{"formula": "Sr2CaIr", "sg": "Pnma", "case": "(010) surface, 14.5 Å film", "xc": "HSE06 hybrid DFT", "remark": "doubtful: the k-mesh, or the interpolation on it, may be too coarse", "work function Φ [eV]": 2.48}
{"formula": "B2 iron monoaluminide", "case": "Ga on the Fe site (Ga_Fe), 1 in 16", "xc": "r2SCAN meta-GGA", "remark": "doubtful", "a-axis lattice constant [angstrom]": 2.927, "mean dopant-site bond length (CN = 8) [angstrom]": 2.641, "ΔV/V (per-atom volumes) [%]": 8.276}
{"formula": "Pd2AuSn4", "sg": "R-3m, no. 166", "xc": "optPBE-vdW", "mean density of states in a window of roughly ±0.2 eV centred on EF [states/eV per atom]": 0.350}
{"formula": "Nb3MoAs6", "sg": "Cm, no. 8", "xc": "HSE06 hybrid DFT", "remark": "doubtful: it includes the strain energy of another functional's geometry", "formation energy referenced to the C2/m phases of Mo2As3 and Nb2As3 [meV atom⁻¹]": -11.33}
{"formula": "MgLi2SiSe2S2", "sg": "C2, no. 5", "xc": "r2SCAN meta-GGA", "volume [Å^3/atom]": 21.7}
{"formula": "Co8Al", "sg": "I4/mmm, no. 139", "case": "(101) surface, 9.4 Å film", "xc": "r2SCAN meta-GGA", "work function Φ [eV]": 4.38}
{"formula": "CaO", "sg": "P63/mmc", "case": "(10-10) surface, 10.3 Å film", "xc": "HSE06 hybrid DFT", "calculated minimum direct band gap [eV]": 3.723, "measured": "bulk CaO (Fm-3m): smallest direct gap = 7.08 eV (assigned to Γ though others put the least direct gap at X, at an unstated temperature)"}
{"formula": "Fe3Ni", "sg": "I4/mmm, no. 139", "case": "Au on the Ni site (Au_Ni), 1 in 9", "xc": "DFT (PBEsol)", "remark": "doubtful: two programs disagree under PBEsol", "mean density of states in a window of roughly ±0.4 eV centred on EF [states/eV per atom]": 1.277, "spin polarization around the Fermi energy [%]": -13.43}
{"formula": "ordered CdS0.25Se0.75", "sg": "Pmn2_1, no. 31", "case": "Te on the Se site (Te_Se) (site 1 of 2), 1 in 12", "xc": "r2SCAN+D3(BJ)", "remark": "doubtful: it includes the strain energy of another functional's geometry", "ΔE_sub [eV]": 0.51}
{"formula": "Zr6NO", "sg": "P-31c, no. 163", "case": "P on the O site (P_O), 1 in 4", "xc": "HSE12s", "mean density of states in a window of roughly ±0.4 eV centred on EF [states/eV per atom]": 0.476}
{"formula": "Ti3Mo2Ni", "sg": "P4/mmm", "case": "neutral Ni vacancy, 24-atom cell, from the pure elements", "xc": "r2SCAN meta-GGA", "E_f [eV]": 2.28}
{"formula": "Fe6PtPdNi2", "sg": "P4mm, no. 99", "xc": "HSEsol", "calculated band gap Eg [eV]": 0.00}
{"formula": "Cs2BiF6", "sg": "P-3m1, no. 164", "case": "(10-10) surface, 22.4 Å film", "xc": "r2SCAN meta-GGA", "work function Φ [eV]": 5.10}
{"formula": "ScNbPt2Sn2", "sg": "Pmn21", "xc": "r2SCAN meta-GGA", "incompressibility [GPa]": 144}
{"formula": "WSSe", "sg": "Pnnm, no. 58", "case": "neutral S vacancy (V_S), 24-atom cell", "xc": "r2SCAN+rVV10", "calculated width of the largest electronic gap close to EF [eV]": 0.558, "calculated ε(lowest unoccupied) − ε(highest occupied) [eV]": 0.558, "measured": "WSSe (P3m1): optical gap = 1.84 eV (film, 1 layer, photoluminescence band centre)"}
{"formula": "alpha-tin(II) sulfide", "sg": "Pnma, no. 62", "case": "Rh on the Sn site (Rh_Sn), 1 in 16", "xc": "r2SCAN meta-GGA", "total magnetization of the cell [μ_B]": 1, "maximum spin magnetic moment on a single atom [μ_B]": 0.530}
{"formula": "La2Sc4Ge3O2", "sg": "I4/mmm, no. 139", "case": "(101) surface, 8.4 Å film", "xc": "r2SCAN meta-GGA", "surface energy γ [J/m^2]": 1.23}
{"formula": "CaCoTeO5", "sg": "C2/c, no. 15", "case": "(110) surface, 10.1 Å film", "xc": "HSE06 hybrid DFT", "surface energy γ [J/m^2]": 0.78}
{"formula": "YFeC", "sg": "P42/mmc", "case": "Co substituting for Fe, 1 in 8", "xc": "r2SCAN meta-GGA", "remark": "doubtful", "mean density of states in a window of roughly ±0.4 eV centred on EF [states/eV per atom]": 0.485, "spin polarization around the Fermi energy [%]": -34.60, "total magnetization of the cell [μ_B]": 11.6, "maximum spin magnetic moment on a single atom [μ_B]": 2.427}
{"formula": "Sr3SiN3", "sg": "R-3", "xc": "MACE-MPA-0 (machine-learned potential)", "Voigt–Reuss–Hill shear modulus [GPa]": 39.65, "isotropic Young's modulus in the Voigt–Reuss–Hill (VRH) scheme [GPa]": 96.99, "C11 [GPa]": 123.7, "C12 [GPa]": 39.97, "C13 [GPa]": 26.75, "C33 [GPa]": 97.50}
{"formula": "Y5CS5", "sg": "P-1, no. 2", "case": "neutral Y vacancy (V_Y) (site 3 of 3), 33-atom cell", "xc": "r2SCAN+SOC", "mean density of states in a window of roughly ±0.4 eV centred on EF [states/eV per atom]": 0.024}
{"formula": "Ca6Mg2N", "sg": "Fm-3m", "case": "neutral Ca vacancy, 36-atom cell", "xc": "rev-vdW-DF2", "mean density of states in a window of roughly ±0.4 eV centred on EF [states/eV per atom]": 0.842}
{"formula": "MgCu2", "sg": "P6_3/mmc, no. 194", "case": "(10-10) surface, 8.5 Å film", "xc": "r2SCAN meta-GGA", "work function Φ [eV]": 3.72}
{"formula": "RhSeI", "sg": "P2_1/m, no. 11", "case": "isolated sheet, 1 layer", "xc": "HSE06+D3", "calculated band gap Eg [eV]": 1.93}